molybdic oxide (No. 221), in the ReO3 lattice
functional: DFT (PBE)
remark: without LO-TO splitting
highest-frequency Γ mode without LO–TO splitting: 554 1/cm
expt.: unstrained MoO3 (orthorhombic alpha, Pnma): highest zone-centre phonon = 996 cm⁻¹ (300 K, micro-Raman)

NaBaCeAsO6 (F-43m), -4.5% biaxial strain in the (001) plane, other dimensions held
functional: hybrid DFT (HSE06)
computed energy gap: 4.35 eV

Hf3 N8 Zr5 (No. 187), 12% unlike-species pairs, P-6m2 ordering
functional: MACE-MPA-0 (machine-learned potential)
E_f: -1.73 eV per atom

Br1 I1 N2 Ti2 (No. 25)
functional: PBE+D3(BJ)
average volume per atom: 19.2 Å³/atom

BaFeSn2O6 (P4/mmm)
functional: DFT (PBEsol)
E_f: -1.48 eV per atom

As1 Nb1 O8 Sr4 (No. 12)
functional: SevenNet-l3i5 (machine-learned potential)
average volume per atom: 15.2 Å³/atom

Ag1 La1 O1 Te1 (No. 156)
functional: DFT (PBEsol)
E_f: -1.52 eV per atom

Al4 As3 Sb1 (No. 215)
functional: PBEsol+D3(BJ)+SOC
electron effective mass m*: 0.14 m₀

Cd1 Mg2 N2 (No. 164)
functional: hybrid DFT (HSE06)
computed direct band gap: 1.658 eV

C1 Ge2 Pb2 Ta1 (No. 156)
functional: DFT (PBEsol)
electronic DOS in a window of about ±0.2 eV centered on the Fermi energy: 0.546 states/eV per atom

Mo3 S4 Se4 W1 (No. 156), uniaxially strained by -1.5% along [11-20]
functional: PBE+D3(BJ)
average volume per atom: 18.3 Å³/atom

Ge4 Ni7 Pd1 Si4 (No. 6)
functional: PET-MAD-S 1.6 (machine-learned potential)
average volume per atom: 13.0 Å³/atom